formula  symmetry  system  theory  remark  result  experiment
HgTlAsCl  P3m1  under 2 GPa pressure  DFT (LDA)  -  volume per atom 27.6 Å³/atom  -
Hf₂TaNi₂Si₃  Cm  -1.6% (001) biaxial strain  DFT-PBEsol  -  d_max from Ta to its first coordination shell 3.432 Å; strain along the (001) plane normal 1.353 %  -
InGa₄N₅  I-4m2  -  DFT-PBEsol  -  volume per atom 12.1 Å³/atom  -
Zn₅S₄Se  R3m  -  PET-OMat-S (machine-learned potential)  -  min. optical phonon freq. at Γ (imag. as negative) 43.13 cm-1  -
ZrSiO₄ (zirconium(IV) silicate)  P2₁/c  using the GeSiO₄ cell parameters  PBE+D3(BJ)-ATM  -  calculated lowest direct bandgap 4.033 eV  -
LaCo₃NiB  P6/mmm  -  DFT-PBE  -  volume per atom 12.9 Å³/atom  -
Cd6As3P  R-3m  -  PET-MAD-S 1.6 (machine-learned potential)  -  volume per atom 25.3 Å³/atom  -
Li9Ge4  P63/mmc  -  DFT-PBE  -  volume per atom 15.9 Å³/atom  Li9Ge4 (Cmcm): volume = 16.61 Å³/atom (diffraction)
MnC2O6  P21/c  +1.2% biaxial strain in the (001) plane  r²SCAN+D3(BJ)  -  d_max from O to its first coordination shell 1.299 Å; strain along the (001) plane normal -1.079 %  -
TiTaC₂  R-3m  +0.8% axial strain in the [1-100] direction  SevenNet-0 (machine-learned potential)  -  volume per atom 10.8 Å³/atom  -
MoPI  P-6m2  -  optB88-vdW  -  volume per atom 25.3 Å³/atom  -
SnGe₃Si₂N₈  Pm  -  PET-OMat-S (machine-learned potential)  without LO-TO splitting  highest Γ-point phonon frequency 936 cm-1  -
perovskite magnesium metagermanate  -  -  HSE06@PBE  -  calculated bandgap 4.69 eV  MgGeO3 (Pbca): optical gap = 5.68 eV (polycrystal, 295 K, diffuse reflectance)
MnCoNi₂  Pmmm  -4.5% axial strain in the [001] direction  WC  -  calculated bandgap 0.00 eV  -
CsP₂BiSe₆  P2₁  -  PET-OMat-S (machine-learned potential)  -  G_VRH 3.96 GPa; VRH-averaged elastic modulus E 10.53 GPa; Poisson's ratio (Voigt–Reuss–Hill average) 0.330; longitudinal acoustic velocity (polycrystalline average) 1.857 km s⁻¹; transverse wave speed cT in a polycrystalline solid 0.935 km s⁻¹; Debye temperature ΘD from the average sound velocity 98.12 K  -
Lu₂ScAlO₆  R3  -  DFT-PBE  -  electron effective mass 0.71 m_e  -
hcp Rh  P63/mmc  -  TPSS  -  mean density of states in a window of roughly ±0.2 eV centred on EF 1.752 states/eV per atom  -
InGaO₃  C2/m  under 16 GPa pressure  mBJ  -  electron effective mass 0.32 m_e  -
CuCdS2  P-4m2  at 6 GPa  RPBE  -  volume per atom 20.6 Å³/atom  -
zinc-blende indium monophosphide  F-43m  +2% (001) biaxial strain  SCAN  -  volume per atom 25.9 Å³/atom  unstrained InP (F-43m): volume = 25.41 Å³/atom (diffraction)
ScBP₂  Amm2  under 4 GPa pressure  DFT-PBEsol  -  calculated bandgap 0.00 eV  -
Ta₃Mo₃N₄  P4mm  +1% axial strain in the [110] direction  SevenNet-0 (machine-learned potential)  -  strain-induced change in total energy 1.285 meV/atom; uniaxial stress σ (positive in tension) 3.465 GPa  -
rutile hafnium(IV) oxide  -  uniaxially strained by +3% along [110], zero transverse strain  DFT-PBEsol  -  mh* (harmonic average over directions) 2.071 m_e; strain-induced change in total energy 14.36 meV/atom; uniaxial stress σ (positive in tension) 12.37 GPa  -
BaC₂ (barium dicarbide)  R-3m  -  DFT-PBE  -  calculated lowest direct bandgap 2.237 eV  -
Ta₅MoC₆  P-3m1  -  PET-MAD-S 1.6 (machine-learned potential)  -  ΔEf -0.60 eV atom⁻¹  -
ScGeSbTe₄  F222  F222 ordering  DFT-PBEsol  -  volume per atom 29.3 Å³/atom  -
Bi₂Te₃ (dibismuth tritelluride)  Pnma  -  DFT-PBE  -  electron effective mass 0.19 m_e  Bi2Te3 (tetradymite, R-3m): electron mass = 0.58 m_e (density-of-states)
Pb₂ZrTiO₆ (lead zirconate titanate 50/50)  P4/mmm  -  DFT-PBEsol  doubtful  electron effective mass 0.27 m_e  -
MoNiCu  P3m1  using the CoNiCu cell parameters  DFT-r2SCAN  -  calculated bandgap 0.00 eV  -
wurtzite GaAs  P63mc  -  PET-MAD-S 1.6 (machine-learned potential)  -  volume per atom 22.8 Å³/atom  GaAs (F-43m): volume = 22.59 Å³/atom (diffraction)
FeZn3C4  Immm  -  DFT-PBEsol  -  d_max from Zn to its first coordination shell 2.824 Å  -
H₁₂CuSnN₂O₆  P-1  -  r²SCAN+D3(BJ)  -  ΔEf -0.93 eV atom⁻¹  -